First-principles data

Q: What does PBEsol give for the (100) surface of Si2CGe in Pmn21 (5.2 Å film)?
A: The calculated bandgap energy is 0.0 eV.

Task: estimate the MS2 result for the (110) surface plane of ordered Sn₀.₅Ge₀.₅ in F4̄3m, cubic (slab thickness 10.8 Å, H-passivated).
Answer: calculated bandgap energy 0.8 eV

Task: estimate the PBEsol result for LiC in Immm.
Answer: calculated bandgap energy 3.2 eV

Task: estimate the PBEsol+D3(BJ) result for rocksalt LaS in Fm3̄m, cubic.
Answer: calculated bandgap energy 0.0 eV
In experiments on LaS (Fm-3m), the band gap is 0 eV (a metal, no gap).

Task: estimate the PBE result for the (110) surface plane of B3 MgTe (16.1-Å-thick slab).
Answer: calculated bandgap energy 2.5 eV
In the lab, bulk MgTe (F-43m) shows a band gap of 3.5 eV (quoted in the Experimental column of Table 1).

Task: estimate the SCAN result for ordered Hf₀.₅Zr₀.₅O₂ in P2₁/c, monoclinic.
Answer: calculated bandgap energy 4.1 eV

Task: estimate the r2SCAN+rVV10 result for a 2D sheet of SnPtS₂Se₂ in Pm, monoclinic (1L).
Answer: calculated bandgap energy 1.1 eV

Q: What does SCAN give for a 2D sheet of PbSnO₂ in Imma, orthorhombic (2-layer-thick film)?
A: The calculated bandgap energy is 1.6 eV.

Task: estimate the PBE0@PBE result for Ba₂ZnAsBi in Ima2, orthorhombic.
Answer: calculated bandgap energy 1.5 eV

Q: What does optB88-vdW give for the (110) surface plane of half-Heusler TiPtGe in F4̄3m, cubic (6.3-Å-thick slab)?
A: The calculated bandgap energy is 0.0 eV.

Q: What does HSE06@PBE give for a 2D sheet of ordered MgBr₀.₅Cl₁.₅?
A: The calculated bandgap energy is 4.9 eV.

Task: estimate the LDA (VWN) result for CdI2-type FeI₂ (remark: not the ground state).
Answer: calculated bandgap energy 0.0 eV

Task: estimate the PBEsol result for Na₂Zn₂PSb in P4mm, tetragonal (remark: doubtful: the gap is so narrow that the bands may be crossed or inverted).
Answer: calculated bandgap energy 0.0 eV

Q: What does PBEsol give for Si₂GeN₄ in P2₁/m, monoclinic?
A: The calculated bandgap energy is 3.6 eV.

Q: What does r²SCAN give for the (110) surface of gamma-TiAl in P4/mmm (6.0 Å film)?
A: The calculated bandgap energy is 0.0 eV.
Measurements on bulk TiAl (phase not stated) find a band gap of 0 eV (metallic, no gap).

Q: What does PBEsol give for a (0001) slab of Te (thickness ~14 Å, Se replacing the outermost Te atoms)?
A: The calculated bandgap energy is 0.0 eV.

Q: What does LDA give for a 2D sheet of PbSnSeS₂?
A: The calculated bandgap energy is 0.0 eV.

Q: What does PBE give for the (111) surface plane of L12 AlFe₃ (8.3-Å-thick slab)?
A: The calculated bandgap energy is 0.0 eV.
Experiment gives bulk AlFe3 (Fm-3m) a band gap of 0 eV (metallic, no gap).

Q: What does PBEsol give for the (100) surface plane of matlockite-type YOCl (3.9-Å-thick slab)?
A: The calculated bandgap energy is 5.2 eV.

Task: estimate the WC result for the (111) surface plane of Pt₃Hg in Pm3̄m, cubic (9.2-Å-thick slab).
Answer: calculated bandgap energy 0.0 eV

Task: estimate the PBEsol result for diamond cubic Si in Fd-3m.
Answer: calculated bandgap energy 0.5 eV
Experiment gives it a band gap of 1.17 eV (diamond cubic, 0 K, literature experimental gap versus temperature).

Q: What does PW91 give for a (101̄0) slab of Ti₂O (thickness ~10 Å, Co replacing the outermost Ti atoms)?
A: The calculated bandgap energy is 0.0 eV.

Q: What does r²SCAN give for the (010) surface plane of ordered MgS₀.₆Se₀.₄ in Cm, monoclinic (6.1-Å-thick slab)?
A: The calculated bandgap energy is 3.4 eV.

Task: estimate the HSEsol result for Al₄PAs₂Sb in R3m, rhombohedral.
Answer: calculated bandgap energy 1.0 eV

Q: What does PBE0@PBE give for the (001) surface plane of monoclinic ZrO₂ (5.2-Å-thick slab)?
A: The calculated bandgap energy is 6.6 eV.
In the lab, bulk ZrO2 (P21/c) shows a band gap of 5.5 eV.

Task: estimate the LAK result for SnBiSbTe₄ in R3m, rhombohedral.
Answer: calculated bandgap energy 0.4 eV

Task: estimate the PBEsol result for ordered Ta₀.₂₅Nb₀.₇₅P in Cm, monoclinic.
Answer: calculated bandgap energy 0.0 eV

Task: estimate the HSE06@PBE result for the (100) surface plane of In₃P₂As in I4̄m2, tetragonal (8.4-Å-thick slab).
Answer: calculated bandgap energy 1.7 eV

Task: estimate the r²SCAN result for BaCaW₂O₈ in I4̄, tetragonal.
Answer: calculated bandgap energy 4.8 eV

Q: What does PBE give for Al₃GaP₂N₂ in Cmc2₁, orthorhombic?
A: The calculated bandgap energy is 0.2 eV.

Q: What does PBEsol give for Bi₃AlO₆ in R3, rhombohedral?
A: The calculated bandgap energy is 2.2 eV.

Task: estimate the HSE06@PBE result for a 2D sheet of InGa₂Se₃ in Cm, monoclinic (2-layer-thick film).
Answer: calculated bandgap energy 2.0 eV